DFT results

Formula  Space group  Method  Volume [Å³/atom]  measured
LuCuNI  P3m1  PBE+D3(BJ)  19.9  -
ZnTe  P6_3mc  PBEsol  27.7  ZnTe (F-43m): volume = 28.22 Å³/atom (diffraction)
Al3Si  P6_3/mmc  MACE-MPA-0 (machine-learned potential)  15.5  -
NbWGeSi3  Amm2  PBEsol  14.3  -
Ge5Sn  P3m1  PBEsol  24.8  -
corundum-type In2O3  R-3c  r2SCAN  12.8  volume = 12.61 Å³/atom (diffraction)
NiCu  C2/m  EAM (force field)  11.3  -
PbTiO3  R3m  PET-OMat-S+D3(BJ) (machine-learned potential)  12.6  PbTiO3 (P4mm): volume = 12.68 Å³/atom (298 K, diffraction)
Hg4TeSO8  P2  MACE-MPA-0+D3(BJ) (machine-learned potential)  18.8  -
MnP-type WP  -  PET-OMat-S (machine-learned potential)  14.7  volume = 14.39 Å³/atom (diffraction)
ordered Zr0.75Ti0.25Se2  Pmm2  r2SCAN+D3(BJ)  26.0  -
Mo4S3Te2Se3  Pm  LDA  20.1  -
SbAs3  R-3m  PBE  25.4  -
SnHfS2Te2  P3m1  PBE+D3(BJ)  26.2  -
VSn4S10  C2/m  PBE+D3(BJ)  21.5  -
ordered Ge0.5Si0.5O2  P2_1/c  MACE-MPA-0+D3(BJ) (machine-learned potential)  8.7  -
Hg2ZnTe3  C2  PBE  31.4  -
B1 InN  -  PBEsol  12.6  InN (P63mc): volume = 15.39 Å³/atom (diffraction)
Ca3Au3PSb2  P-6  PET-OMat-S (machine-learned potential)  23.3  -
NbAl2Ga  I-4m2  PBE  15.9  -
Si2CGe  R3m  PET-MAD-S 1.6 (machine-learned potential)  15.1  -
ordered Sn1.5Si5.5C  Cm  PBE  20.2  -
spinel CdIn2O4  Fd-3m  MACE-MPA-0+D3(BJ) (machine-learned potential)  14.2  volume = 13.75 Å³/atom (diffraction)
SiC3  P-4m2  LDA  7.7  -
Ti4AgCu  P4/mmm  PBEsol  15.7  -
Cd2InGa3O8  R-3m  SevenNet-l3i5 (machine-learned potential)  12.5  -
ordered W0.5Mo0.5N  P-3m1  r2SCAN  10.0  -
BeAl2Ni3  P-3m1  PBE  11.2  -
Ga3PAs2  Imm2  PBEsol  21.8  -
HfSnSiGeO8  I-4m2  MACE-MPA-0 (machine-learned potential)  11.4  -
TaSbO4F2  I-42m  SevenNet-0 (machine-learned potential)  15.1  -
HfSSe  Cm  r2SCAN+D3(BJ)  23.7  -